With PET-MAD-S 1.6 (machine-learned potential), we obtain for GaAlP2 (space group Pmm2) a mean lattice thermal conductivity at 300 K of 35.49 W/(m K) and a mean lattice thermal conductivity at 300 K with a single isotope of each element of 36.37 W/(m K).
With DFT (PBEsol), we obtain for ZnHgS2 (space group P-4m2) a mean lattice thermal conductivity at 300 K of 3.524 W/(m K), a lattice thermal conductivity across the c axis at 300 K of 4.185 W/(m K), a lattice thermal conductivity along the c axis at 300 K of 2.203 W/(m K) and a mean lattice thermal conductivity at 300 K with a single isotope of each element of 3.602 W/(m K).
Calculations on AlSc2Ga2N5 (space group R-3m) with DFT (PBEsol) (remark: doubtful) yield a mean lattice thermal conductivity at 300 K of 7.785 W/(m K), a lattice thermal conductivity along the c axis at 300 K of 5.089 W/(m K) and a mean lattice thermal conductivity at 300 K with a single isotope of each element of 7.819 W/(m K).
With r2SCAN meta-GGA, we obtain for zinc-blende CdSe (space group F-43m) a mean lattice thermal conductivity at 300 K of 9.081 W/(m K) and a mean lattice thermal conductivity at 300 K with a single isotope of each element of 9.411 W/(m K). Measurements on CdSe (P63mc) find a thermal conductivity of 0.063 W/(cm K) (300 K).
With PET-OMat-S (machine-learned potential), we obtain for Be2SSe (space group I-42d) (at 10 GPa) a mean lattice thermal conductivity at 300 K of 80.82 W/(m K), a lattice thermal conductivity across the c axis at 300 K of 80.98 W/(m K), a lattice thermal conductivity along the c axis at 300 K of 80.48 W/(m K) and a mean lattice thermal conductivity at 300 K with a single isotope of each element of 106.8 W/(m K).
Calculations on MgZnO2 (space group P-4m2) with r2SCAN meta-GGA yield a mean lattice thermal conductivity at 300 K of 33.42 W/(m K), a lattice thermal conductivity across the c axis at 300 K of 38.48 W/(m K), a lattice thermal conductivity along the c axis at 300 K of 23.30 W/(m K) and a mean lattice thermal conductivity at 300 K with a single isotope of each element of 35.80 W/(m K).
Calculations on BeZnTe2 (space group P-4m2) with r2SCAN meta-GGA yield a mean lattice thermal conductivity at 300 K of 19.96 W/(m K), a lattice thermal conductivity across the c axis at 300 K of 21.06 W/(m K), a lattice thermal conductivity along the c axis at 300 K of 17.75 W/(m K) and a mean lattice thermal conductivity at 300 K with a single isotope of each element of 21.89 W/(m K).
Calculations on orthorhombic SnS (space group Pnma) (+2% (100) biaxial strain) with PET-OMAD-S (machine-learned potential) (remark: doubtful: it relaxed to a cell whose proportions differ from the given one's by over 8%) yield a mean lattice thermal conductivity at 300 K of 1.615 W/(m K) and a mean lattice thermal conductivity at 300 K with a single isotope of each element of 1.633 W/(m K). Measurements on unstrained SnS (Pnma) find a thermal conductivity of 2.42 W/(m K) (single crystal, 300 K, light flash and DSC).
Calculations on GaSb (pressurized to 3 GPa) with r2SCAN meta-GGA yield a mean lattice thermal conductivity at 300 K of 41.85 W/(m K) and a mean lattice thermal conductivity at 300 K with a single isotope of each element of 43.29 W/(m K). Experiment gives GaSb (cubic, F-43m) at ambient pressure a thermal conductivity of 0.33 W/(cm K) (300 K).
With DFT (PBEsol), we obtain for cubic CdF2 a mean lattice thermal conductivity at 300 K of 3.686 W/(m K) and a mean lattice thermal conductivity at 300 K with a single isotope of each element of 3.694 W/(m K). In experiments on CdF2 (Fm-3m), the thermal conductivity is 4.3 W/(m K) (300 K).
Calculations on HfSnO4 (space group P-421m) with PET-OMAD-S (machine-learned potential) yield a mean lattice thermal conductivity at 300 K of 16.82 W/(m K), a lattice thermal conductivity across the c axis at 300 K of 15.28 W/(m K), a lattice thermal conductivity along the c axis at 300 K of 19.91 W/(m K) and a mean lattice thermal conductivity at 300 K with a single isotope of each element of 17.07 W/(m K).
With PET-MAD-S 1.6+D3(BJ) (machine-learned potential), we obtain for ScGaAl2N4 (space group P-42m) (+1% (001) biaxial strain) a mean lattice thermal conductivity at 300 K of 81.25 W/(m K), a lattice thermal conductivity across the c axis at 300 K of 82.19 W/(m K), a lattice thermal conductivity along the c axis at 300 K of 79.36 W/(m K) and a mean lattice thermal conductivity at 300 K with a single isotope of each element of 83.48 W/(m K).
With DFT (PBEsol), we obtain for beta-cristobalite SiO2 (space group I-42d) (remark: doubtful: two programs disagree under PBEsol) a mean lattice thermal conductivity at 300 K of 10.18 W/(m K), a lattice thermal conductivity across the c axis at 300 K of 10.51 W/(m K), a lattice thermal conductivity along the c axis at 300 K of 9.531 W/(m K) and a mean lattice thermal conductivity at 300 K with a single isotope of each element of 10.20 W/(m K). In experiments on SiO2 (amorphous, vitreous silica), the thermal conductivity is 1.38 W/(m K) (298 K). In experiments on SiO2 (quartz, P3121), the thermal conductivity is 0.104 W/(cm K) (single crystal, along c, 300 K, recommended values, high purity). In experiments on SiO2 (α-quartz, P3121), the thermal conductivity is 0.0621 W/(cm K) (single crystal, in the basal plane, 300 K).
Calculations on 2H-AgAlO2 (+2.25% strain applied along the [1-100] axis) with PET-OMAD-S+D3(BJ) (machine-learned potential) yield a mean lattice thermal conductivity at 300 K of 41.09 W/(m K), a lattice thermal conductivity across the c axis at 300 K of 43.79 W/(m K), a lattice thermal conductivity along the c axis at 300 K of 35.68 W/(m K) and a mean lattice thermal conductivity at 300 K with a single isotope of each element of 41.60 W/(m K).
With PET-OMat-S+D3(BJ) (machine-learned potential), we obtain for Al4P2AsSb (space group Amm2) (-1.5% (001) biaxial strain) a mean lattice thermal conductivity at 300 K of 24.87 W/(m K) and a mean lattice thermal conductivity at 300 K with a single isotope of each element of 25.15 W/(m K).
With PET-MAD-S 1.6 (machine-learned potential), we obtain for half-Heusler ScPtSb (-2% (110) biaxial strain) a mean lattice thermal conductivity at 300 K of 14.54 W/(m K) and a mean lattice thermal conductivity at 300 K with a single isotope of each element of 14.63 W/(m K).